Task: estimate the PBEsol result for the wurtzite aluminum nitride(101̄0) surface (P6₃mc) (film 13.5 angstroms in thickness).
Answer: electron affinity 3.14 eV
In experiments on AlN (P63mc), the electron affinity is 1.9 eV.

Q: What does r2SCAN give for a sheet of SnPtSe3S?
A: The energy of mixing from SnPtSe4 and SnPtS4 as such sheets is -2.298 meV/atom.

Q: What does WC give for a (100) slab of tellurium (Te) (~11 Å thick, outermost Te replaced by Se) (remark: doubtful)?
A: The density of states within about 0.2 eV of the Fermi level is 0.466 states/eV per atom.

Task: estimate the LDA result for Pb_Bi in rhombohedral BiSnSbTe₄ (R3m) (site fraction 1/4) (remark: doubtful: it includes the strain energy of another functional's geometry).
Answer: substitution energy -0.13 eV

Task: estimate the r2SCAN result for WSiC2 (P63mc).
Answer: density of states within about 0.4 eV of the Fermi level 0.415 states/eV per atom

Q: What does PBE give for the (010) surface plane of orthorhombic TaVH (tantalum vanadium hydride) (Fdd2) (film 4.5 angstroms in thickness)?
A: The distance between the film's outermost nuclei is 3.923 Å and the shortest distance between two atoms is 1.864 Å.

Task: estimate the rev-vdW-DF2 result for V_S⁰ (next to 3 Ta) in hexagonal CrTaS₄ (chromium tantalum sulfide) (P6̄m2) (supercell of 24 atoms).
Answer: density of states within about 0.4 eV of the Fermi level 0.453 states/eV per atom

Q: What does PBE give for V_N⁰ in rhombohedral Hf₃TiC₃N (R3m) (supercell of 32 atoms)?
A: The density of states within about 0.4 eV of the Fermi level is 0.186 states/eV per atom.

Q: What does r2SCAN give for B2 cesium hydride (remark: doubtful: it includes the strain energy of another functional's geometry)?
A: The formation energy is -0.25 eV per atom.
In the lab, CsH (cubic, Fm-3m) shows a formation enthalpy of -50 kJ/mol.

Q: What does PBE give for V_O⁰ (next to 1 Mg and 3 Zn) in trigonal MgCdZnO₃ (magnesium cadmium zinc oxide) (P3m1) (24-atom simulation cell, with respect to the elemental phases)?
A: The formation energy is 4.35 eV.

Task: estimate the WC result for the orthorhombic Ge₂N₂O(010) surface (Cmc2₁) (film 11.7 angstroms in thickness) (remark: doubtful: it includes the strain energy of another functional's geometry).
Answer: surface energy 1.57 J/m²

Task: estimate the PBE result for a (100) slab of sodium iron arsenide (NaFeAs) (~8 Å thick, indexed on the ordered crystal's axes, outermost As replaced by Ga).
Answer: magnetic moment 0.71 μB per atom

Q: What does r²SCAN+rVV10+SOC give for monoclinic SnPtS₄ (tin platinum sulfide) (P2/m)?
A: The electron effective mass is 0.56 electron masses.

Q: What does PBEsol give for a neutral C interstitial in ZrTi3Mo4Si8 (C2) (32-atom cell)?
A: The largest shift of a host atom is 0.221 Å.

Q: What does LDA give for the monoclinic intermetallic Hf₂Ta₃(100) surface (C2/m) (film 6.9 angstroms in thickness)?
A: The mean distance to the nearest neighbour is 2.717 Å, the distance between the film's outermost nuclei is 5.111 Å and the shortest distance between two atoms is 2.665 Å.

Q: What does SevenNet-0 (machine-learned potential) give for rock-salt zinc oxide (Fm3̄m)?
A: The volume is 10.2 Å³ per atom.
In experiments on ZnO (P63mc), the volume is 11.80 Å³/atom (diffraction).